DFT results

crystal, symmetry, system, method, remark, result, measured
safflorite (cobalt diarsenide), "Pnnm, No. 58", -, GGA-PBEsol, doubtful: it includes the strain energy of another functional's geometry, formation energy -0.4 eV per atom, "formation enthalpy -22 kcal/mol, or -0.318 eV/atom (marcasite, 298 K)"
NbTaB2, P4/mmm, on the lattice of NbTaC2, SCAN, -, density of states within about 0.2 eV of the Fermi level 0.176 states/eV per atom; mean Fermi velocity 5.923 10⁵ m/s, -
GaAlB2N4, "Amm2, No. 38", -, r²SCAN, -, volume 8 Å³ per atom, -
zircon-type ScPO4, I41/amd, "+1.5% uniaxial strain along [110], other dimensions held", r²SCAN, doubtful, mean electron effective mass 2.75 electron masses, -
Sr3MgNb2O9, P-3m1, +0.5% uniaxial strain along [11-20], GGA-PBE, -, lattice constant a 5.706 Å; lattice constant c 6.996 Å; density 5.177 g/cm³; mean distance to the nearest neighbour 2.143 Å; shortest distance from Sr to its first shell of neighbours 2.825 Å; longest distance from Sr to its first shell of neighbours 2.899 Å, "unstrained Sr3MgNb2O9 (P-3m1): a = 5.681, c = 6.942 Å (powder X-ray diffraction); unstrained Sr3MgNb2O9 (hexagonal perovskite, P-3m1): density 5.378 g/cm³ (ceramic, X-ray density)"
CoAl3, Pm-3m, -3% uniaxial strain along [111], r²SCAN, -, "density of states within about 0.2 eV of the Fermi level 0.325 states/eV per atom; energy relative to the unstrained cell 8.478 meV/atom; uniaxial stress, positive in tension -7.264 GPa", -
cubic SRO, -, -, GGA-PBEsol, -, lattice constant a 3.911 Å; density 6.572 g/cm³; mean distance to the nearest neighbour 2.117 Å, "SrRuO3 (orthorhombic perovskite, Pnma): density 6518 kg/m³, or 6.518 g/cm³"
rhombohedral iron(III) fluoride, "R-3c, No. 167", +1.5% biaxial strain parallel to (0001), GGA-PBE, -, net magnetic moment 0.0 μB per atom, -
Pb3ZrTi2S9, "P-3m1, No. 164", -, MACE-MPA-0 (machine-learned potential), without LO-TO splitting, highest zone-center phonon frequency 456 cm⁻¹, -
AgCu7O4, R-3m, -, WC, -, formation energy -0.4 eV per atom, -
TiPdAgIn, "F-43m, No. 216", -, PET-MAD-S 1.6 (machine-learned potential), -, formation energy -0.2 eV per atom, -
Ba2SrNb3O9, "P-3m1, No. 164", -, MACE-MPA-0 (machine-learned potential), -, volume 14 Å³ per atom, -
LaZn3Si2, P6/mmm, started as P63/m, GGA-PBEsol, -, formation energy -0.2 eV per atom, -
CsF, Pm-3m, on the lattice of TlF, MACE-MPA-0 (machine-learned potential), without LO-TO splitting, highest zone-center phonon frequency 156 cm⁻¹, "CsF (Fm-3m): highest zone-centre phonon 127 cm⁻¹ (film, far-infrared transmission)"
Rb2KFeF5, "P4/mbm, No. 127", -, r²SCAN, -, largest spin moment on one atom 3.700 μB, -
Sn7Si, "Cm, No. 8", -, GGA-PBEsol, -, lattice constant a 16.76 Å; lattice constant b 4.513 Å; lattice constant c 7.818 Å; density 5.448 g/cm³; mean distance to the nearest neighbour 2.717 Å; β of the conventional cell 117.7 °, -
Pb4C3Ge, "P-4m2, No. 115", -, PBE+D3(BJ), -, volume 22 Å³ per atom, -
Sn3SiTe8, "P-3m1, No. 164", -, LAK, -, theoretical band gap 0.0 eV, -
Sn2SSeTe2, P3m1, -, HSEsol, -, theoretical band gap 0.0 eV, -
strontium titanate, "P4mm, No. 99", -, HSE, -, theoretical band gap 3.3 eV, SrTiO3 (Pm-3m): band gap 3.2 eV (298 K)
K2NiF4-type dicalcium silicate, -, -, GGA-PBEsol, -, mean electron effective mass 0.61 electron masses, -
HfPtSi, "F-43m, No. 216", -, PET-OMat-S+D3(BJ) (machine-learned potential), -, lowest optical phonon at the zone centre (negative if imaginary) 186.9 cm⁻¹, -
Ge5SiN8, Pm, +2% biaxial strain in the (100) plane, GGA-PBEsol, -, mean electron effective mass 0.27 electron masses, -
Ga2AsSb, "R3m, No. 160", -, r²SCAN, -, density of states within about 0.2 eV of the Fermi level 0.018 states/eV per atom, -
Ga4AlN5, I-4m2, -, HSE, -, theoretical smallest direct gap 3.211 eV, "Al0.2Ga0.8N (alloy, P63mc): optical gap 3.88 eV (film, n-type, on sapphire, from transmission cut-off near 320 nm, nominal composition, optical transmission)"
Ga2Al2N3As, "Pm, No. 6", -, GGA-PBEsol, -, volume 13 Å³ per atom, -
Hg4S3Se, "P3m1, No. 156", -, r²SCAN, -, formation energy -0.2 eV per atom, -
rock salt silicon carbide, "Fm-3m, No. 225", -, rev-vdW-DF2, -, formation energy 0.4 eV per atom, "SiC (cubic, F-43m): formation enthalpy -66.9 kJ/mol, or -0.347 eV/atom (298 K)"
CoCuGeSi, "Pm, No. 6", +1.6% [010] uniaxial strain, GGA-PBE, -, "density of states within about 0.2 eV of the Fermi level 0.350 states/eV per atom; energy relative to the unstrained cell 0.825 meV/atom; uniaxial stress, positive in tension 0.969 GPa", -
ZrRuN2, "R-3m, No. 166", +3% [11-20] uniaxial strain, HSE06@PBE, -, theoretical band gap 1.6 eV, -
TaVS5, "Pm, No. 6", at a pressure of 12 GPa, GGA-PBEsol, -, density 6.048 g/cm³; mean distance to the nearest neighbour 2.247 Å; shortest distance from S to its first shell of neighbours 2.130 Å; longest distance from S to its first shell of neighbours 2.421 Å; change in volume -23.20 %, -
MgHg5Se3Te3, "P3m1, No. 156", -, GGA-PBEsol, -, lowest optical phonon at the zone centre (negative if imaginary) 14.67 cm⁻¹, -